blue vitriol (CuSO4·5H2O) by r²SCAN+U+rVV10 => unit-cell parameter a 5.956 angstrom, b-axis lattice constant 6.019 angstrom, c-axis lattice parameter 10.435 angstrom, lattice angle α 77.10 deg, lattice angle β 82.51 deg, angle between the a and b axes 72.40 deg [observed: a = 5.968, b = 6.096, c = 10.637 Å (single crystal, 100 K, single-crystal X-ray diffraction, on the paper's own axes)]
A15 Mo3Al by revPBE+D3 => V/N 14.6 Å³ per atom
C14 CaMg2 by MACE-MPA-0 (a learned potential that was trained on PBE), at its own relaxed structure and not DFT's => V/N 28.4 Å³ per atom [observed: volume = 28.62 Å³/atom (diffraction)]
Cu2ZnGeSe4 [I-4] by rVV10 => unit-cell parameter a 5.709 angstrom, c-axis lattice parameter 11.332 angstrom [observed: a = 5.603, c = 11.045 Å (kesterite)]
cubic Mo1 Na2 O4 [#227] by r²SCANh => calculated energy gap 5.82 eV [observed: optical gap = 4.57 eV (absorption edge from [F(R)hv]^2 plot, UV-Vis diffuse reflectance)]
monoclinic Mo4 O15 Y2 [#14] by r²SCAN+rVV10 => formation energy from the elements -2.62 eV/atom
bismuthinite (Bi2S3) [#62] by r²SCAN0 => electronic dielectric constant 9.25 [observed: electronic permittivity = 10.9 (orthorhombic)]
orthorhombic Fe1 Li1 O4 P1 [#62] by revPBE+D3 (remark: D3 may have made this false; of the electrons alone, at long wavelengths) => real part of the refractive index 1.92, optical anisotropy Δn 0.115 [observed: refractive index = 1.694 (triphylite, at 589 nm, least principal value), size of the birefringence = 0.007 (triphylite, at 589 nm)]
pyrochlore Y2Ti2O7 [Fd-3m] by rVV10 => shear modulus (isotropic average) 101 GPa, polycrystalline Young's modulus E 256 GPa, Poisson's ratio of a randomly oriented polycrystal 0.272, single-crystal elastic constant C11 332 GPa, single-crystal elastic constant C12 114 GPa, single-crystal elastic constant C13 114 GPa [observed: C11 = 329.5 GPa (single crystal, resonant ultrasound spectroscopy)]
cubic Mg1 O1 [#225] by BLYP (remark: without LO-TO splitting) => highest phonon wavenumber at q = 0 (without LO–TO splitting) 346 cm^-1 [observed: highest zone-centre phonon = 401 cm⁻¹ (rocksalt, powder, IR absorption)]
wittichenite (BiCu3S3) by RPBE (remark: without LO-TO splitting) => highest phonon wavenumber at q = 0 (without LO–TO splitting) 310 cm^-1 [observed: BiCu3S3 (P212121): highest zone-centre phonon = 331 cm⁻¹ (film, Raman)]
tetragonal ZrO2, crystal structure from r2SCAN with D4 dispersion by r2SCAN (remark: of the electrons alone, at long wavelengths) => real part of the refractive index 2.25, optical anisotropy Δn 0.128 [observed: ZrO2 (baddeleyite, P21/c): size of the birefringence = 0.07 (greatest minus least index); ZrO2 (tetragonal, P42/nmc): refractive index = 2.05 (film, visible region, approximate)]
ZrS3 [P21/m] by RPBE (remark: without LO-TO splitting) => highest phonon wavenumber at q = 0 (without LO–TO splitting) 526 cm^-1 [observed: highest zone-centre phonon = 527 cm⁻¹ (monoclinic ZrS3 type, Raman spectroscopy)]
orthorhombic C1 Cu1 N1 S1 [#61] by r²SCAN+D3 => V/N 15.8 Å³ per atom [observed: volume = 16.53 Å³/atom (diffraction)]
low-temperature GeS2 [#43] by PBE0 (remark: it relaxed far from the starting structure) => calculated energy gap 4.28 eV [observed: GeS2 (amorphous, glass): optical gap = 3.2 eV (approximate)]
rock-salt KBr by PBE => single-crystal elastic constant C33 30.4 GPa, single-crystal elastic constant C44 5.2 GPa, single-crystal elastic constant C66 5.2 GPa [observed: C44 = 5.1 GPa (NaCl structure, 298 K, adiabatic)]
orthorhombic Cs2 Ge3 Mg1 Se8 [#19] by BLYP (remark: it relaxed far from the starting structure) => formation energy from the elements -0.77 eV/atom
Ba3V2O8 [R-3m] by PBE => c-axis lattice parameter 21.412 angstrom [observed: a = 5.781, c = 21.289 Å (powder X-ray diffraction)]
orthorhombic Sb2Se3 by PBE (remark: the highest polar mode's) => ωTO(Γ) 220 cm^-1
weissbergite (TlSbS2) [#2] by rev-vdW-DF2 => formation energy from the elements -0.38 eV/atom
KPb2Cl5 [P21/c] by HSE06+D3 (remark: it relaxed far from the starting structure) => maximum phonon frequency at Γ with the non-analytical term correction 236 cm^-1
Sr-åkermanite (Sr2MgSi2O7) [P-421m] by LDA => unit-cell parameter a 7.913 angstrom, c-axis lattice parameter 5.071 angstrom [observed: a = 8.01, c = 5.164 Å (powder X-ray diffraction)]
Cu3Au-type PdAu3 by HSEsol => formation energy from the elements -0.10 eV/atom [observed: PdAu3 (alloy, Fm-3m): formation enthalpy = -32 kJ/mol (298 K, direct reaction calorimetry)]
V2GeC [P63/mmc] by BLYP => unit-cell parameter a 3.069 angstrom, c-axis lattice parameter 12.239 angstrom [observed: a = 3, c = 12.25 Å (MAX phase)]